{"formula": "Fe2P", "sg": "Pnma", "xc": "HSE", "magnetic moment [μB/atom]": 1.03, "measured": "Fe2P (hexagonal Fe2P type, P-62m): saturation moment per atom 0.9567 μB (magnetisation)"}